Calculated properties

Crystal	Space group	Case	experiment	Method	Remark	Result
Os2Ge3	Pbcn	-	-	r²SCAN with the gap of HSE06, with independent particles	-	maximum principal long-wavelength index of refraction 4.45; oscillator energy in the single-oscillator model of refractive index dispersion 3.5 eV
Os$_{2}$Ti$_{3}$Zn	P$\bar{3}$m1, trigonal	spin-orbit: if heavy	-	the bands' velocities (r²SCAN, with PBEsol's spin-orbit correction)	-	unscreened plasma frequency (r2SCAN, spin-orbit corrected where applicable) 2.25 eV
dithallium tritelluride (Tl$_{2}$Te$_{3}$)	C2/c, monoclinic	-	-	DFT-r2SCAN	-	Debye sound velocity 1.20 km s⁻¹; maximum speed of sound in any direction 2.47 km s⁻¹; min. single-crystal sound speed (all directions) 0.86 km s⁻¹; Z$_{ac}$ (polycrystalline) 15.9 MRayl; Cahill–Watson–Pohl κ$_{L}$,min at T = 300 K 0.22 W/(m K)
Cd5Te4Se	P3m1	-	-	r²SCAN+rVV10	-	volume per atom 33.3 Å3/atom
InS$_{3}$Sc	R3m, rhombohedral	-	-	optB86b-vdW	-	volume per atom 23.2 Å3/atom
AsIn$_{3}$P$_{2}$	Cc, monoclinic	-	-	DFT-r2SCAN	-	modulus of rigidity (G) 32 GPa; modulus of elasticity 83 GPa
Mo$_{3}$Ta$_{5}$	P4/mmm, tetragonal	-	-	Ziman's formula (on r²SCAN's electron-phonon coupling, with PBEsol's spin-orbit correction)	-	temperature coefficient of the phonon-limited resistivity at 300 K (r2SCAN, with any spin-orbit correction) 0.362 % per K
Zn2OTe	I-42d	-	-	DFT-r2SCAN	-	volume per atom 18.5 Å3/atom
Hf3AlN	Cmcm	(130) surface	-	DFT-r2SCAN	-	electron work function 3.93 eV
ordered CuIn$_{0.5}$Al$_{0.5}$Se$_{2}$	I$\bar{4}$, tetragonal	-	-	DFT-r2SCAN	-	lattice contribution to the thermal conductivity along a at 300 K (Boltzmann transport, r2SCAN functional) 5.07 W/(m K); r2SCAN lattice thermal conductivity κ$_{L}$ in the b direction at 300 K from the phonon Boltzmann equation 5.07 W/(m K); c-axis lattice thermal conductivity at 300 K from the Boltzmann transport equation with r2SCAN 5.28 W/(m K); r2SCAN BTE mean free path Λ$_{50}$ at 50% thermal conductivity accumulation at 300 K 170.4 nm; isotope-pure κ$_{ph}$ at T = 300 K, averaged over directions (BTE, r2SCAN) 5.17 W/(m K); τ$_{4ph}$⁻¹/τ$_{tot}$⁻¹ for heat-carrying modes (r2SCAN-BTE, T = 300 K) 15.3 %
Cl$_{2}$Ni$_{2}$O$_{3}$Te	P2$_{1}$/m, monoclinic	-	-	r²SCAN+U	with a line 89% as strong at 585 cm⁻¹	frequency of the most intense IR-active mode 720 cm-1
Cu$_{3}$PS$_{2}$Se$_{2}$	C2, monoclinic	-	-	DFT-r2SCAN	-	magnetization M 0.00 μB per atom
As$_{3}$OSr$_{3}$Ta	Pnma, orthorhombic	-	-	DFT-HSE06	-	theoretical E$_{g}$ 1.85 eV
Pt4Au5	I4/mmm	-	-	DFT-r2SCAN	-	volume per atom 16.4 Å3/atom
Te$_{4}$TlY	P4/nbm, tetragonal	-	-	DFT-HSE06	-	a-axis lattice thermal conductivity at 300 K (BTE, HSE06) 0.76 W/(m K); bb component of the lattice thermal conductivity tensor at 300 K (BTE with HSE06 force constants) 0.76 W/(m K); lattice thermal conductivity along the c axis at 300 K (BTE, HSE06) 0.22 W/(m K); phonon mean free path at which the normalized cumulative κ$_{L}$ reaches 0.5 (BTE with HSE06, T = 300 K) 5.8 nm; mean phonon thermal conductivity κ$_{ph}$ at 300 K for isotopically pure material (Boltzmann transport, HSE06) 0.59 W/(m K); 4ph share of the total scattering rate of heat-carrying phonons at 300 K (HSE06 phonon BTE) 17.2 %
Ge$_{2}$I$_{3}$La$_{4}$	P$\bar{3}$m1, trigonal	-	-	rev-vdW-DF2	-	theoretical density 5.70 g/cm³; energy above the convex hull of competing phases 7 meV atom⁻¹; DOS at the Fermi level 0.37 per eV per atom
AlMn$_{4}$V$_{3}$	Pmmm, orthorhombic	-	-	r²SCAN+rVV10	-	magnetization M 0.51 μB per atom
Mn2GeO6	P-31m	-	-	Boltzmann equation in the hybrid HSE06	-	coherence fraction κ$_{C}$/κ$_{L}$ at 300 K (HSE06, BTE) 1.00 %; mean relative phonon linewidth at 300 K (HSE06) 0.8 %
HfSi	Cmcm	(010) surface	-	DFT-r2SCAN	-	electron work function 4.51 eV
La$_{12}$Ni$_{6}$Zn(211)	Im$\bar{3}$, cubic	non-spin-polarized	-	DFT-r2SCAN	-	surface energy per unit area 0.86 J m⁻²
Ba2SrY2Cu2PtO10	C2/m	-	-	r²SCAN+U	-	incompressibility 116 GPa
BaLu2O4	Pnma	-	-	DFT-r2SCAN	-	r2SCAN high-frequency relative permittivity 4.10
magnesium orthosilicate (Mg$_{2}$SiO$_{4}$)	Fd$\bar{3}$m, cubic	-	volume = 9.36 Å³/atom (diffraction)	DFT-r2SCAN	-	volume per atom 9.4 Å3/atom
Co3Ni8	C2/m	-	-	DFT-r2SCAN	-	highest magnetic moment on any atom 2.00 Bohr magnetons; volume magnetization μ$_{0M}$ 1.14 T; magnitude of the spin polarization at the Fermi level 69 %; energetic preference for ferromagnetism over the lowest-lying alternative ordering 32 meV per magnetic atom
Ag$_{2}$SiTe$_{4}$Zn	I$\bar{4}$, tetragonal	temperature: 300	-	r²SCAN+rVV10	-	c-axis lattice thermal conductivity at 300 K from the Boltzmann transport equation with r2SCAN 0.99 W/(m K)
SSiY$_{2}$	I4$_{1}$/amd, tetragonal	-	-	DFT-HSE06	-	theoretical E$_{g}$ 0.00 eV
indium germanate (In$_{2}$Ge$_{2}$O$_{7}$)	Fd$\bar{3}$m, cubic	-	-	r²SCAN, without spin-orbit coupling, over all directions	-	electron effective mass 0.23 m_e
Cu$_{3}$Ni(110)	Cmmm, orthorhombic	-	-	DFT-r2SCAN	-	surface energy per unit area 1.86 J m⁻²
MgSn2Sb2	Cmc21	-	-	the Boltzmann equation for a metal (r²SCAN, scaled by Ziman's formula, with PBEsol's spin-orbit correction)	-	Ziman resistivity ρ$_{e}$-ph at T = 77 K (r²SCAN plus SOC correction, if any) 46.10 μΩ·cm
Ni5Ir	C2/m	-	-	DFT-r2SCAN	-	theoretical density 11.92 g/cm³; energy above the convex hull of competing phases 15 meV atom⁻¹; cohesive energy (E$_{coh}$) 5.03 eV per atom; DOS at the Fermi level 1.09 per eV per atom
Ag$_{5}$Ba$_{2}$S$_{6}$Y	C2/m, monoclinic	-	-	DFT-r2SCAN	-	formation energy per atom -1.24 eV per atom
PdZnZr$_{6}$	Pm$\bar{3}$, cubic	-	-	DFT-r2SCAN	-	incompressibility 108 GPa